Calculated properties

According to PBE, Cr4B11 (chromium boride) (space group R3m, no. 160) has a mean atomic volume of 7.5 Å3/atom.
According to r2SCAN+rVV10, Ta4AlC3 MAX phase has a mean atomic volume of 12.7 Å3/atom. Experiment gives it a volume of 12.64 Å³/atom (293 K, diffraction).
According to r2SCAN, ytterbium tantalate (space group C2/c, no. 15) has a mean atomic volume of 11.9 Å3/atom. Measurements on it find a volume of 11.89 Å³/atom (diffraction).
According to r2SCAN, YAgSn2Se4 (yttrium silver tin selenide) (space group Cmmm, no. 65) has a mean atomic volume of 25.8 Å3/atom.
According to PBE, MgNiSb (space group Pnma) has a mean atomic volume of 18.7 Å3/atom.
According to r2SCAN, ThFe2Ni3 (space group P6/mmm) has a mean atomic volume of 14.5 Å3/atom.
According to r2SCAN, the Ni-Pb-Bi compound Ni3Pb2Bi2 (space group R-3m, no. 166) has a mean atomic volume of 23.1 Å3/atom.
According to r2SCAN+rVV10, K2F5 (potassium fluoride) (space group C2/m, no. 12) has a mean atomic volume of 16.2 Å3/atom.
At the r2SCAN+U+rVV10 level, LiCo2O4 (lithium cobalt oxide) (space group P2/m, no. 10) shows a mean atomic volume of 9.1 Å3/atom.
At the HSE06+D3 level, AgInGeSe4 (space group I-4) shows a mean atomic volume of 25.0 Å3/atom.
At the PBE level, double perovskite LiLa2VO6 shows a mean atomic volume of 11.4 Å3/atom.
According to r2SCAN, Rb2PdClF3 (space group P1) has a mean atomic volume of 23.7 Å3/atom.
At the r2SCAN+rVV10 level, PbYCl5 (space group Cc) shows a mean atomic volume of 24.9 Å3/atom.
At the HSE06 level, Pb2MgO2Cl2 (space group I4/mmm) shows a mean atomic volume of 19.1 Å3/atom.
At the r2SCAN+rVV10 level, Mg2PdSb (magnesium palladium antimonide) (space group Fm-3m, no. 225) shows a mean atomic volume of 19.1 Å3/atom.
At the r2SCAN level, the Pd-Pt-Cu compound PdPtCu (space group I4mm, no. 107) shows a mean atomic volume of 13.9 Å3/atom.
According to r2SCAN, KLiS2O7 (space group C2, no. 5) has a mean atomic volume of 14.6 Å3/atom.
At the r2SCAN+rVV10 level, Ba2BiTe (barium bismuth telluride) (space group C2/m, no. 12) shows a mean atomic volume of 42.4 Å3/atom.
At the r2SCAN+rVV10 level, Rb2AgCuF6 (rubidium silver copper fluoride) (space group P4/mbm, no. 127) shows a mean atomic volume of 15.2 Å3/atom.
At the r2SCAN+U level, Ni2CoF6 (space group P42/mnm) shows a mean atomic volume of 11.3 Å3/atom.
At the r2SCAN level, MnCo2B2 (manganese cobalt boride) (space group Cmmm, no. 65) (no spin) shows a mean atomic volume of 8.3 Å3/atom.
At the HSE06 level, MgBe2Al(PO4)3 (space group C2, no. 5) shows a mean atomic volume of 12.0 Å3/atom.
According to r2SCAN+U, iron dioxide (space group Pa-3, no. 205) has a mean atomic volume of 9.7 Å3/atom. In experiments on FeO2 (P1), the volume is 14.21 Å³/atom (diffraction).
At the r2SCAN level, the Zr-Ni-Pt compound Zr2NiPt (space group Amm2, no. 38) shows a mean atomic volume of 18.0 Å3/atom.
At the r2SCAN+U level, MgNiTc2O6 (magnesium nickel technetium oxide) (space group R32, no. 155) shows a mean atomic volume of 10.5 Å3/atom.
According to r2SCAN+D4, IrTeCl (space group P-3, no. 147) has a mean atomic volume of 24.0 Å3/atom.
At the r2SCAN level, LiYCl2 (lithium yttrium chloride) (space group P6_3/mmc, no. 194) (no spin) shows a mean atomic volume of 19.7 Å3/atom.
According to r2SCAN+U, MgMnF3 (magnesium manganese fluoride) (space group Pm-3m, no. 221) has a mean atomic volume of 12.8 Å3/atom.
At the r2SCAN+rVV10 level, CoMnTe2 (space group Pccm) shows a mean atomic volume of 26.6 Å3/atom.
According to r2SCAN+rVV10, BaIn2SiS6 (space group Cc, no. 9) has a mean atomic volume of 25.0 Å3/atom.
At the r2SCAN+U level, tavorite-type basic ferric sulfate shows a mean atomic volume of 10.7 Å3/atom.
At the r2SCAN level, AlAcO3 (aluminum actinium oxide) (space group Pm-3m, no. 221) shows a mean atomic volume of 11.5 Å3/atom.